Cu5MgO8 [I-4m2] by Boltzmann equation in r2SCAN+U -> fraction of the lattice thermal conductivity from wave-like tunneling at 300 K in r2SCAN with a Hubbard U correction 3 %, mode-averaged phonon linewidth normalized by frequency at 300 K in r2SCAN with a Hubbard U correction 1.2 %
Ge3Ti5 [P63/mcm] by r2SCAN -> cell volume per atom 16 Å³/atom; vs measured: volume 16.06 Å³/atom (diffraction)
CsCuZrSe3 [Cmcm] by r2SCAN+rVV10 -> enthalpy of formation -1.3 eV per atom
BaSiBr [I-4] by r2SCAN -> volumetric mass density 3.51 g/cm3, formation energy with respect to competing phases 105 meV atom⁻¹, crystal binding energy relative to isolated atoms 4.08 eV per atom
orthorhombic BaO3Ti by r2SCANh (remark: without LO-TO splitting) -> highest-frequency Γ mode without LO–TO splitting 557 1/cm; vs measured: highest zone-centre phonon 532 cm⁻¹ (Raman scattering)
WSiP3 [P63/mmc] by rev-vdW-DF2 -> enthalpy of formation -0.3 eV per atom
As2CdSi [P-42c], start: r²SCAN, carriers: holes by G₀W₀@r2SCAN, with spin-orbit coupling where it matters, at 300 K -> hole DOS effective mass (G0W0) 0.30 m_0
S2W [P-62c] by r2SCAN+rVV10 -> cell volume per atom 19 Å³/atom; vs measured: S2W (R3m): volume 17.74 Å³/atom (diffraction)
2H-Te2W, temperature: 900, carriers: electrons, doping: 19 by r2SCAN's bands with HSE06's correction to the gap (with spin-orbit coupling) -> calculated Eg^SOC 1.18 eV; vs measured: Te2W (1T' monolayer, Pmn21): band gap 0.06 eV (monolayer, film, doped, ARPES)
(021)-oriented CNb3 surface [Pmmn] by r2SCAN -> work function Φ 4.0 eV
BaCd2Sb2 [Pnma] by G0W0 with spin-orbit coupling -> calculated band gap Eg 0.6 eV
B12Cs7H12 [R-3m], wavelength: 555, thickness: 200 by r2SCAN, from the optical spectrum -> Drude plasma energy ħω_p 1.34 eV
AlSiCN [R3m], temperature: 300, grain: 2 by r2SCAN -> lattice thermal conductivity along [001] at 300 K obtained by solving the BTE with r2SCAN force constants 220.37 W/m-K
(001)-oriented I3Nb surface [Pmmn] by r2SCAN+rVV10 -> E_surf 0.2 J/m2
Ba2ReO5 [Pnma] by r2SCAN -> cell volume per atom 15 Å³/atom; vs measured: volume 15.08 Å³/atom (diffraction)
BeO [P63mc] by Boltzmann equation in r2SCAN -> coherence fraction κC/(κP + κC) at 300 K from r2SCAN BTE calculations 0.17 %, lattice thermal conductivity anisotropy ratio κ_max/κ_min at 300 K (BTE, r2SCAN) 1.32, lowest principal lattice thermal conductivity at 300 K from the phonon Boltzmann equation with r2SCAN force constants 257.29 W/m-K, mean phonon Γ/ω at 300 K (r2SCAN BTE) 0.18 %, r2SCAN direction-averaged lattice thermal conductivity κL at 300 K 312.3 W/m-K; vs measured: BeO (beryllia, P63mc): thermal conductivity 260 W/(m K) (298 K)
AuBr [F-43m] by Boltzmann transport at a constant relaxation time (r2SCAN's bands fitted to HSE06's, with spin-orbit coupling) -> maximum n-type power factor at 300 K (τ = 10 fs) 1.3 μW/(cm K²), peak thermoelectric power factor (PF) for electrons along the most favorable axis at 300 K with a constant relaxation time of 10 fs 1.3 μW/(cm K²), power factor S²σ at optimal hole doping at 300 K for a relaxation time of 10 fs 12.0 μW/(cm K²), p-type PF_max (best axis, 300 K, τ = 10 fs) 12.0 μW/(cm K²), n-type conductivity mass at 300 K and a doping level of 10²⁰ cm⁻³ 0.24 m_0, thermopower at 300 K for electron doping of 10²⁰ cm⁻³ within the constant scattering time approximation -24 uV/K
Ba2LaO6Ta [P21/c] by HSE06 -> calculated band gap Eg 5.1 eV
BaI2O6 [P21/c] by r2SCAN+rVV10 -> net spin moment 0.0 μB per atom
(11-20)-oriented GaS surface [R3m] by r2SCAN+rVV10 -> E_surf 1.0 J/m2
K12O6W [Im-3m] by r2SCAN -> spectral width of the transparent region above the lowest plasmon frequency 0.00 eV, hyperbolic bandwidth 0.00 eV, C*ab 26, L* 39, a* 6, b* 25
MgGe4S2 [P-3m1] by HSE06+D3 -> cell volume per atom 21 Å³/atom
AlN4Ti3 [Pm-3m] by anisotropic Eliashberg theory in r2SCAN -> superconducting transition temperature from anisotropic Eliashberg theory in r2SCAN, including any correction for spin-orbit coupling 13.5 K
O7PSm3 [P21/c] by r2SCAN -> elastic shear modulus 40 GPa, elastic modulus 105 GPa